Crystal & Symmetry & System & Functional & Remark & Result & experimental value \\
\hline
Ba2ZrTiO6 & P4mm & - & LDA & - & calculated smallest direct gap 2.468 eV & - \\
AlBN$_{2}$ & Pmma & P = 4.5 GPa & LDA & - & effective mass of electrons 0.54 m0 & - \\
CeYCo6B4 & P6/mmm & +1.5% biaxial strain in the (0001) plane & PET-OMat-S (machine-learned potential) & - & total energy per atom referenced to zero strain 4.122 meV/atom; mean in-plane stress (negative in compression) 3.907 GPa & - \\
Si & P6$_{3}$/mmc & - & PBEsol & - & D$_{calc}$ 3.324 g/cm³; average nearest-neighbor distance 2.673 angstrom; a-axis length 2.673 angstrom; lattice constant c 9.069 angstrom; avg. NN distance at the Si site (12 neighbors) 2.708 angstrom & Si (Fd-3m): density = 2.3283 g/cm³ (293 K) \\
Ni$_{4}$AgCuSn$_{2}$ & R$\bar{3}$m & - & r2SCAN & doubtful: it includes the strain energy of another functional's geometry & E$_{form}$ -0.1 eV per atom & - \\
Ni$_{2}$InBi & P4mm & P = 16 GPa & PBEsol & - & a-axis length 3.439 angstrom; lattice constant c 5.220 angstrom; D$_{calc}$ 11.87 g/cm³; average nearest-neighbor distance 2.464 angstrom; minimum distance from Bi to its nearest neighbors 2.498 angstrom; maximum distance from Bi to its first-shell neighbors 2.722 angstrom & - \\
HfTa2NbC4 & Pmm2 & - & MS2 & - & average DOS within approximately ±0.2 eV of the Fermi level 0.313 states/eV per atom & - \\
Zn$_{2}$InAl$_{3}$O$_{8}$ & R$\bar{3}$m & shear strain of +2.4% between the [1$\bar{1}$00] and [0001] directions & PBE+D3(BJ) & doubtful & hole effective mass (harmonic mean over directions) 1.726 m0 & - \\
LaAlO$_{3}$ & I4/mcm & - & PBEsol & - & calculated smallest direct gap 3.571 eV & LaAlO3 (perovskite, R-3c): band gap = 5.6 eV \\
Ni3Cu3Sn2 & Pm & -1% uniaxial strain along [001] & MACE-MPA-0 (machine-learned potential) & - & total energy per atom referenced to zero strain 0.576 meV/atom; longitudinal stress in uniaxial tension (+) or compression (−) -1.399 GPa & - \\
Ge$_{3}$SiO$_{8}$ & P2 & -0.5% isotropic strain within the (001) plane & GLLB-SC & - & hole effective mass (harmonic mean over directions) 1.130 m0 & - \\
double perovskite Cs2NaScCl6 & Fm-3m & - & vdW-DF2 & - & K$_{0}$ 25 GPa & - \\
Zr$_{2}$TaNbS$_{4}$Se$_{4}$ & - & free-standing 2D crystal, biaxial in-plane strain ε = -0.75% & r2SCAN & - & average nearest-neighbor distance 2.530 angstrom; thickness between the outermost atoms 3.138 angstrom; minimum distance from Se to its nearest neighbors 2.596 angstrom; maximum distance from Se to its first-shell neighbors 2.691 angstrom & - \\
rutile TiO$_{2}$ & - & - & PBE & without LO-TO splitting & highest phonon wavenumber at q = 0 (without LO–TO splitting) 771 cm⁻¹ & highest zone-centre phonon = 24.78 THz (rutile, B2g mode, Raman scattering) \\
delafossite AgTaN2 & R-3m & +1% biaxial strain in the (0001) plane & mBJ & - & hole effective mass (harmonic mean over directions) 0.441 m0 & - \\
CaOsO$_{2}$S & P4/mmm & - & SevenNet-0 (machine-learned potential) & - & E$_{form}$ -1.4 eV per atom & - \\
HfTiO$_{4}$ & I$\bar{4}$m2 & under biaxial strain of +1.5% in the (110) plane, other dimensions fixed & RPBE & doubtful & effective mass of electrons 0.88 m0 & - \\
TiCr$_{3}$N$_{2}$ & Imm2 & - & AM05 & - & E$_{form}$ -0.8 eV per atom & - \\
MgCdSn$_{2}$O$_{6}$ & R3 & +0.75% isotropic strain within the (11$\bar{2}$0) plane & SevenNet-l3i5+D3(BJ) (machine-learned potential) & - & cell volume per atom 12 Å^3/atom & - \\
MoSe$_{2}$ & - & free-standing 2D crystal & PET-OMAD-S (machine-learned potential) & - & min. optical phonon freq. at Γ (imag. as negative) 162.1 cm⁻¹ & - \\
orthorhombic TiNiSi & Pnma & +3% biaxial strain in the (100) plane, other dimensions held & PBE & - & average nearest-neighbor distance 2.454 angstrom; minimum distance from Ni to its nearest neighbors 2.365 angstrom; maximum distance from Ni to its first-shell neighbors 2.935 angstrom & - \\
GaS & P6$_{3}$mc & - & MS2 & - & calculated smallest direct gap 2.112 eV & GaS (P63/mmc): smallest direct gap = 2.79 eV (powder, diffuse reflectance) \\
Si$_{5}$GeN$_{8}$ & Pm & +1.5% isotropic strain within the (001) plane & PBE & - & cell volume per atom 11 Å^3/atom & - \\
SiO$_{2}$ & I4$_{1}$/amd & +1.5% isotropic strain within the (100) plane & SevenNet-0 (machine-learned potential) & - & total energy per atom referenced to zero strain 4.683 meV/atom; mean in-plane stress (negative in compression) 5.462 GPa & - \\
KSbS$_{2}$ & C2/c & shear strain of +3.38% between the [001] and [010] directions & BLYP & - & effective mass of electrons 0.50 m0 & - \\
SnSi4C5 & Cm & - & PET-OMAD-S (machine-learned potential) & - & modulus of rigidity (Hill average) 143.6 GPa; aggregate Young's modulus Y (VRH) 345.2 GPa & - \\
HfSnO$_{4}$ & P$\bar{4}$m2 & - & MACE-MPA-0 (machine-learned potential) & - & min. optical phonon freq. at Γ (imag. as negative) -52.63 cm⁻¹ & - \\
GeH2 & P212121 & - & GW (G0W0@PBE) & - & calculated bandgap 1.7 eV & - \\
In2Te3 & - & sheet & PET-OMat-S (machine-learned potential) & - & in-plane ⟨Y$_{2D}$⟩ 51.95 N/m & - \\
CuAu-I ordered InGaAs2 & P-4m2 & +2% uniaxial strain along [110] & PBEsol & - & min. optical phonon freq. at Γ (imag. as negative) 57.85 cm⁻¹ & - \\
WVC2 & P3m1 & - & MS2 & - & calculated bandgap 0.0 eV & - \\
Pb$_{2}$SSe & - & free-standing 2D crystal, biaxial in-plane strain ε = +2% & HSE06@PBE & - & EA 2.9 eV & - \\